Simulation summary

| Compound | Space group | System | expt. | Functional | Computed widest band gap in the vicinity of the Fermi level [eV] | Computed E_LUMO − E_HOMO [eV] |
|---|---|---|---|---|---|---|
| InGaS2 | P-6m2 | neutral In vacancy, 32-atom cell | - | LDA | 0.448 | 0.000 |
| MgCd₄ZnSe₆ | Cm | - | - | HSEsol | 1.856 | 1.856 |
| baddeleyite (ZrO₂) | - | Ti(Zr) center, 1 in 8 | undoped ZrO2 (P21/c): band gap 5.5 eV | PBEsol | 3.034 | 3.034 |
| CdHgI4 | P-4m2 | Te substituting for I (next to 2 Cd), 12.5% Te | - | PBEsol+D3(BJ) | 0.662 | 0.000 |
| MgZn5O6 | R3 | - | - | revPBE | 1.262 | 1.262 |
| AuCuAl₂O₄ | P6̄m2 | neutral V(O) center (next to 3 Al and 1 Cu), 32-atom cell | - | r2SCAN | 1.367 | 1.367 |
| WSSe | P-3m1 | - | WSSe (P3m1): optical gap 1.9 eV (film, 1 layer, 0 K, photoluminescence) | PBE+D3(BJ) | 0.734 | 0.734 |
| beta-Y₂Si₂O₇ | C2/m | Sb(Si) center, 1 in 6 | - | PBEsol | 2.568 | 0.570 |
| K₄Br₃Cl | Im3̄m | S(Br) center, 1 in 12 | - | r2SCAN | 4.173 | 0.000 |
| MgCdZnTe₃ | P3m1 | neutral Cdᵢ center, 24-atom cell | - | r2SCAN | 0.483 | 0.224 |
| MgZnSe₂ | P3m1 | neutral Zn(Mg) center (site 2 of 3), 36-atom cell | - | HSE06@PBE | 2.618 | 2.618 |
| MgCd₃Zn₄O₈ | P3m1 | neutral Mg(Zn) center (site 2 of 2), 32-atom cell | - | HSE06@PBE | 2.064 | 2.064 |
| MoO₃ | - | sheet | - | SCAN | 2.202 | 2.202 |
| ScAlN₂ | P3m1 | - | - | PBEsol | 3.218 | 3.218 |
| NaCu₇O₄ | C2/m | Cl(O) center (4-fold site), 1 in 8 | - | HSEsol | 0.769 | 0.000 |
| GaAl2N3 | Cm | - | GaAl2N3 (alloy, P63mc): band gap 4.87 eV (film, optical transmittance and reflectance) | LDA | 3.208 | 3.208 |